Task: estimate the r²SCAN result for ordered ZnS$_{0.5}$Se$_{0.5}$ (P3m1, no. 156) (ε_[0001] = +0.75%, uniaxial).
Answer: calculated min. direct gap 2.042 eV

Task: estimate the RS-DDH result for Rb$_{2}$TiCl$_{4}$Br$_{2}$ (I4/mmm, no. 139).
Answer: calculated min. direct gap 4.166 eV

Q: What does r²SCAN give for GeBi$_{2}$Te$_{4}$ (R$\bar{3}$m, no. 166) (pressure: 1.5 GPa)?
A: The calculated min. direct gap is 0.669 eV.
In experiments on GeBi2Te4 (R-3m) at ambient pressure, the band gap is 0.23 eV.

Q: What does sX-LDA give for silicon phosphide (R$\bar{3}$m, no. 166) (biaxial ε$_{∥}$ = +1%, (0001) plane)?
A: The calculated min. direct gap is 2.065 eV.
In experiments on unstrained SiP (Cmc21), the band gap is 1.71 eV.